First-principles data

jadeite (AlNaSi2O6), +1.5% (001) biaxial strain, out-of-plane dimension fixed | r²SCAN | mean distance to the nearest neighbour 1.724 Å | shortest distance from Si to its first shell of neighbours 1.604 Å | longest distance from Si to its first shell of neighbours 1.650 Å
ZrPbO3 [Amm2, #38], +0.8% equibiaxial strain in (010) | GGA-PBE | calculated band gap 2.68 eV
cubic ZrBaO3, +2% (111) biaxial strain, out-of-plane dimension fixed | GGA-PBE | static permittivity 166.7; vs measured: unstrained ZrBaO3 (cubic perovskite, Pm-3m): static permittivity 36 (ceramic, 300 K, dielectric spectroscopy)
CoCuAl [Pmmm] | MACE-MPA-0 (machine-learned potential) | energy of formation 0.24 eV/atom
NbSnS2Se2 [P2/m], -1.6% biaxial strain in the (100) plane | DFT-LDA | density of states within about 0.2 eV of the Fermi level 0.472 states/eV per atom | mean in-plane stress, positive in tension -1.917 GPa
AlMo3C2 MAX phase, -1.2% equibiaxial strain in (0001) | GGA-PBEsol | volume 12.1 Å³/atom
AlScY2O6 [P-6m2, #187], +0.5% equibiaxial strain in (0001) | GGA-PBEsol | calculated band gap 3.15 eV
VCoS2Br2, nanosheet, isotropic in-plane strain of +0.75% | DFT-LDA (remark: doubtful) | work function 5.18 eV
BiAg2PO6 [R3, #146] | MACE-MPA-0 (machine-learned potential) | energy of formation -1.07 eV/atom
Al2InN3 [P-3m1], -2% biaxial strain in the (0001) plane | GGA-PBE | mean electron mass 0.38 m_e
NiPdSi2 [P21, #4] | GGA-PBE | volume 13.1 Å³/atom
TiMoS3Te [P3m1] | DFT-LDA | density of states within about 0.2 eV of the Fermi level 0.675 states/eV per atom | largest spin moment on one atom 0.001 μB
Ni2PdCo [Pmm2, #25], -2.4% equibiaxial strain in (010) | GGA-PBE | density of states within about 0.2 eV of the Fermi level 1.332 states/eV per atom | mean Fermi velocity 2.334 10⁵ m/s | spin polarisation near the Fermi level -78.60 % | largest spin moment on one atom 1.769 μB
ordered Si0.5Ge0.5 [P21/m, #11], +1.2% equibiaxial strain in (001) | GGA-PBE | calculated smallest direct gap 0.596 eV
WGeSi [I4mm, #107] | PET-OMAD-S (machine-learned potential) | bulk modulus 200 GPa
HgMg2S2Se [Cm, #8] | GGA-PBE (remark: doubtful) | hole mass (harmonic mean over directions) 0.461 m_e
ordered PtGe0.5Si0.5 [Pmc21, #26] | GGA-PBEsol | volume 15.6 Å³/atom
HfNbO4 [P-4m2] | revPBE | density of states within about 0.2 eV of the Fermi level 0.661 states/eV per atom
YNbPtZn [Pm], -0.5% biaxial strain in the (001) plane | CHGNet 0.3.0 (machine-learned potential) (remark: doubtful: it relaxed to a cell whose proportions differ from the given one's by over 8%) | volume 19.7 Å³/atom
ZrWB4 [P-6m2], +3.6% shear strain between [1-100] and [0001] | PET-MAD-S 1.6 (machine-learned potential) | energy relative to the unstrained cell 7.349 meV/atom | shear stress 6.537 GPa
Nb3Ge [Pm-3m, #221] | GGA-PBEsol | volume 16.6 Å³/atom; vs measured: Nb3Ge (Pm-3n): volume 17.25 Å³/atom (diffraction)
ordered Hf0.5Ti0.5NiSn [Pmn21, #31] | HSE03 | calculated band gap 0.41 eV
HfSi4C5 [R3m, #160] | GFN1-xTB (tight binding) | volume 12.3 Å³/atom
In4AuCo [R-3m, #166], -1.2% equibiaxial strain in (10-10) | GGA-PBE | volume 22.0 Å³/atom